Simulation summary

HSE predicts that cubic Mg3NSb [Pm-3m, cubic] (at p = 15 GPa) has a calculated lowest direct band-gap energy E_dir of 1.518 eV. In experiments on Mg3NSb (Pm-3m), the smallest direct gap is 1.3 eV (film, 295 K, optical absorption onset). r²SCAN gives rhombohedral Cl3InK [R3, rhombohedral] (+1% equibiaxial strain in (0001)) a lattice strain Δd/d0 of the (0001) planes of -1.715 %.